{"formula": "Pd2Si", "sg": "P63/mmc", "xc": "PBE", "remark": "without LO-TO splitting", "highest Γ-point phonon frequency [cm⁻¹]": 311}
{"formula": "trigonal gold vanadium telluride AuVTe2", "sg": "P-3m1, no. 164", "xc": "PET-OMat-S (machine-learned potential)", "remark": "not the ground state", "atomic volume [Å3/atom]": 23.7}
{"formula": "CdZnTe2", "sg": "P3m1", "xc": "LDA", "computed Eg (direct) [eV]": 0.389}
{"formula": "tetragonal InAgSi2O6", "sg": "I-42m, no. 121", "xc": "PBE", "atomic volume [Å3/atom]": 9.5}
{"formula": "tetragonal ordered Ba1.5Sr1.5PbS", "sg": "P-4m2, no. 115", "xc": "PBEsol", "heat of formation [eV per atom]": -1.02}
{"formula": "orthorhombic TaWMo intermetallic", "sg": "Fmm2, no. 42", "case": "biaxially strained by -1.5% in the (001) plane", "xc": "PBE", "atomic volume [Å3/atom]": 16.4}
{"formula": "tetragonal CaMnBi2 intermetallic", "sg": "P4/nmm, no. 129", "case": "biaxially strained by -3% in the (110) plane", "xc": "PBEsol", "cell length a [Å]": 4.419, "lattice constant c [Å]": 10.21, "ρ_calc [g cm⁻³]": 8.550, "mean nearest-neighbour (NN) spacing [Å]": 2.939, "minimum distance from Mn to its nearest neighbors [Å]": 2.756, "distance from Mn to its farthest first-shell neighbor [Å]": 2.756, "experiment": "unstrained CaMnBi2 (P4/nmm): a = 4.498, c = 11.069 Å (295 K, neutron powder diffraction)"}
{"formula": "ScAs", "sg": "Fm-3m", "case": "on the lattice of ScP", "xc": "PBEsol", "Poisson's ratio (Hill)": 0.284, "aggregate compressional wave velocity VP [km/s]": 6.328, "aggregate shear-wave velocity VS [km/s]": 3.476, "Debye temperature from elastic wave velocities [K]": 439.1}
{"formula": "Pd2GeSi", "sg": "Pmma", "xc": "PBE", "atomic volume [Å3/atom]": 15.3}
{"formula": "cubic Al4PN3", "sg": "P-43m, no. 215", "xc": "MACE-MPA-0 (machine-learned potential)", "remark": "without LO-TO splitting", "highest Γ-point phonon frequency [cm⁻¹]": 568}
{"formula": "tetragonal ordered In0.5Al0.5N", "sg": "I-42d, no. 122", "xc": "PBEsol", "static dielectric constant ε0": 10.8}
{"formula": "monoclinic ordered AlP0.25As0.75", "sg": "Pm, no. 6", "xc": "HSE06@PBE", "computed energy band gap [eV]": 2.32}
{"formula": "rhombohedral ordered CdS0.6Se0.4", "sg": "R3m, no. 160", "case": "ε_[0001] = -0.75%, uniaxial", "xc": "Stillinger-Weber (force field)", "E(ε) − E(0) [meV/atom]": 0.457, "σ_uniaxial (tensile > 0) [GPa]": -0.757}
{"formula": "cubic MgSn2TeO6", "sg": "Fm-3m, no. 225", "case": "lattice parameters set to MgPb2TeO6 values", "xc": "TPSS", "hole effective mass mh* harmonically averaged over directions [m_e]": 0.556}
{"formula": "orthorhombic GeO2", "sg": "Pnma, no. 62", "xc": "GLLB-SC", "me* [m_e]": 0.43}
{"formula": "Hf3Al3C5", "sg": "P63/mmc", "xc": "r²SCAN", "heat of formation [eV per atom]": -0.79}
{"formula": "zinc blende MnSb", "xc": "SevenNet-l3i5 (machine-learned potential)", "heat of formation [eV per atom]": 0.39, "experiment": "MnSb (hexagonal, P63/mmc): formation enthalpy -27.2 kJ/mol (298 K)"}
{"formula": "cubic cobalt titanium fluoride CoTiF6", "sg": "Fm-3m, no. 225", "case": "lattice parameters set to CoZrF6 values", "xc": "PBEsol", "spin polarization near the Fermi level [%]": -100, "maximum spin magnetic moment on a single atom [Bohr magnetons]": 2.624}
{"formula": "monoclinic ordered Sn0.5Ge0.5O2", "sg": "C2/m, no. 12", "xc": "PBEsol", "Ge-site bond length averaged over the 4 nearest neighbours [Å]": 1.746}
{"formula": "orthorhombic barium phosphide Ba5P4", "sg": "Pnma, no. 62", "case": "ε_[001] = +0.8%, uniaxial", "xc": "PBE", "hole effective mass mh* harmonically averaged over directions [m_e]": 0.627}
{"formula": "orthorhombic scandium titanium nitride ScTiN2", "sg": "Pmmn, no. 59", "xc": "PBE", "mean density of states in a window of roughly ±0.2 eV centred on EF [states/eV per atom]": 0.317}
{"formula": "trigonal NbMo2 intermetallic", "sg": "P-3m1, no. 164", "case": "+3.6% equibiaxial strain in (0001), other strain components zero", "xc": "PET-OMAD-S (machine-learned potential)", "E(ε) − E(0) [meV/atom]": 57.92, "mean in-plane stress σ∥ (positive = tensile) [GPa]": 15.01}
{"formula": "willemite-II Si3N4", "xc": "r2SCAN+rVV10", "remark": "doubtful", "hole effective mass mh* harmonically averaged over directions [m_e]": 1.319}
{"formula": "LuGa3O6", "sg": "R3", "xc": "PBE", "remark": "doubtful", "hole effective mass mh* harmonically averaged over directions [m_e]": 2.696}